triclinic WCuO4, at 3 gigapascals by PET-OMat-S (machine-learned potential) → volume 11.4 A^3/atom; vs experimental value: WCuO4 (P-1) at ambient pressure: volume = 11.02 Å³/atom (diffraction)
orthorhombic NiGe, under biaxial strain of -1% in the (001) plane by r²SCAN → volume 13.1 A^3/atom; vs experimental value: unstrained NiGe (Pnma): volume = 13.40 Å³/atom (diffraction)
ZnAu2LaGe (P4/nmm) by r²SCAN → volume 20.8 A^3/atom
ordered Zn0.5Hg0.5Se (P-4m2) by PBEsol+D3(BJ) → volume 24.6 A^3/atom